First-principles data

Calculations on monoclinic SnReSe4 (P2/m) with rev-vdW-DF2 yield a cell volume per atom of 23.2 Å³/atom.
With HSEsol, we obtain for W4AlGeC2 (P-6m2) (remark: without LO-TO splitting) a maximum zone-center phonon frequency (no LO-TO splitting) of 648 cm^-1.
With vdW-DF2, we obtain for orthorhombic Sn2C5Si (Pmm2) an average DOS within approximately ±0.2 eV of the Fermi level of 0.304 states/eV per atom.
With MACE-MPA-0+D3(BJ) (machine-learned potential), we obtain for wurtzite CdTe (+1.6% equibiaxial strain in (10-10), other strain components zero) an E(ε) − E(0) of 4.570 meV per atom and an average in-plane normal stress (+ tensile, − compressive) of 1.254 GPa.
Calculations on perfluoronaphthalene (C10F8) with DSH yield a calculated band gap of 5.97 eV.
Calculations on tetragonal Ba2AlO4 (I4/mmm) with HSE06 yield an average DOS within approximately ±0.2 eV of the Fermi level of 0.608 states/eV per atom, a stiffness matrix element C11 of 150.5 GPa, a stiffness matrix element C33 of 151.8 GPa, a stiffness matrix element C44 of 40.15 GPa, a ν_VRH of 0.281 and a polycrystalline longitudinal sound velocity of 5.173 km s⁻¹.
Calculations on orthorhombic TaW3Cu2 (Cmmm) (+3% uniaxial strain parallel to [010]) with r²SCAN yield a cell volume per atom of 15.1 Å³/atom.
With SevenNet-0 (machine-learned potential), we obtain for cubic In3S4 (Fd-3m) (+1% (001) biaxial strain) an E(ε) − E(0) of 0.245 meV per atom and an average in-plane normal stress (+ tensile, − compressive) of 0.133 GPa.
Calculations on Tl2PuCl6 (P-3m1) with PBEsol (remark: doubtful) yield an electron effective mass of 3.29 mₑ.
Calculations on Pd3In (Fm-3m) with HSE06 (remark: doubtful: it includes the strain energy of another functional's geometry) yield a formation energy from the elements of -0.62 eV atom⁻¹. As measured, Pd3In (I4/mmm) has a formation enthalpy of -212.6 kJ/mol (powder, 320 K, liquid-tin solution calorimetry).
With r²SCAN, we obtain for ZnAl2B6 (P6/mmm) a cell volume per atom of 8.6 Å³/atom.
Calculations on AgCu2AsSe4 (I-42m) with r²SCAN+D4 yield a cell volume per atom of 22.4 Å³/atom.
With SCAN+rVV10, we obtain for YNi2Pb (P63/mmc) (on the lattice of YNi2Ga) an average DOS within approximately ±0.2 eV of the Fermi level of 0.501 states/eV per atom.
Calculations on monoclinic K2AcBiSe4 (P2/m) with HSE06 yield a calculated band gap of 2.35 eV.
Calculations on triclinic BaLaZnNbO6 (P1) (-2% uniaxial strain parallel to [001]) with PBEsol yield a cell volume per atom of 13.0 Å³/atom.
Calculations on monoclinic Ba2SnO2S2 (P2_1/m) with PBEsol yield a hole conductivity effective mass (directional harmonic mean) of 0.837 mₑ.